Formula; Space group; Case; Method; Remark; Calculated bandgap [eV]; lab value
Na3GdBr6; R3; -0.75% uniaxial strain along [0001]; PBE; -; 2.20; -
HfZrS4; -; two-dimensional crystal, +1.5% biaxial strain in its plane; PBE0@PBE; -; 3.11; -
α-quartz SiO2; -; -; GW (G0W0@PBEsol); -; 8.83; band gap 9.0 eV (quartz, approximate)
EuMnCoAs2; I-4m2; -; PBEsol; -; 0.00; -
PbSi3Ge4; Amm2; +4.5% shear strain between [001] and [010]; B3LYP; doubtful: the step to a band edge, which was taken from another method's bands, may not hold here; 0.00; -
LiMg2Pt; Fm-3m; +2% biaxial strain in the (111) plane; LDA; -; 0.00; -
Nb2Mo2CN3; P2/m; +1% uniaxial strain along [010]; PBEsol; -; 0.00; -
cubic ZrO2; -; -; WC; -; 3.25; band gap 5.8 eV (cubic fluorite, indirect)
WTiS2Te2; P3m1; -; HSE06; -; 0.00; -
parkerite-type Pd3Bi2Se2; -; +1% biaxial strain in the (100) plane; PBE; -; 0.00; unstrained Pd3Bi2Se2 (C2/m): band gap 0 eV (a metal, no gap)
MgZnSi2N4; Pc; -; PBEsol; -; 3.49; -
BiPb2TaO6; C2/m; -; PBEsol; -; 1.62; -
rock salt NaH; -; -0.75% biaxial strain in the (001) plane; PBEsol; -; 3.61; -
orthorhombic-I HfO2; Pbca; +1.6% biaxial strain in the (001) plane; PBEsol; -; 3.91; unstrained HfO2 (P21/c): band gap 5.9 eV
CuZr2; C2/m; -3.6% biaxial strain in the (010) plane; PBE; -; 0.00; unstrained CuZr2 (I4/mmm): band gap 0 eV (a metal, no gap)
SnSi3O8; P3m1; -; PBE0@PBE; -; 5.75; -
RbK2Mn2F7; I4/mmm; +1.5% biaxial strain in the (001) plane; vdW-DF; not the ground state; 2.01; -
ZnS; P3m1; -; PBE; -; 2.03; ZnS (β, F-43m): band gap 3.6 eV (0 K)
Ti4AlN3 MAX phase; -; -; optB88-vdW; -; 0.00; band gap 0 eV (a metal, no gap)
Cr; Im-3m; at 3 GPa; LDA; -; 0.00; Cr (bcc, Im-3m) at ambient pressure: band gap 0 eV (a metal, no gap)
GeSi3O8; P2/m; -2% biaxial strain in the (010) plane; HSE03; -; 6.00; -
LiO; P-62m; -; PBEsol+D3; -; 1.75; LiO (P63/mmc): optical gap 3.0 eV (powder, 295 K, UV/Vis diffuse reflectance)
RhCu2Al; P4/mmm; -; PBE; -; 0.00; -
calcite-type GaBO3; R-3c; +2.4% biaxial strain in the (0001) plane; HSE06@PBE; -; 5.54; -
HfSiO4; Cmmm; -; WC; -; 1.84; HfSiO4 (amorphous): band gap 6.0 eV
In5GaTe2Se4; -; two-dimensional crystal, -3% biaxial strain in its plane; revPBE; -; 1.25; -
Se2MoO9; P-3m1; -; BLYP; -; 0.00; -
ScAlO3; R3; R3 order with 50% unlike pairs; PBEsol; -; 4.42; -
Ta2O5; Cmmm; +2% biaxial strain in the (100) plane; HSE06@PBE; -; 3.96; unstrained Ta2O5 (phase not stated): band gap 4.1 eV (approximate value)
In4TeSeS2; P3m1; P3m1 order with 25% unlike pairs; PBE+D3(BJ); -; 0.17; -
Hf2Ta3NbN6; P-6m2; -; PBEsol; -; 0.00; -
AlB2-type TaB2; P6/mmm; +3.38% shear strain between [11-20] and [1-100]; PBEsol; -; 0.00; unstrained TaB2 (P6/mmm): band gap 0 eV (metallic, no gap)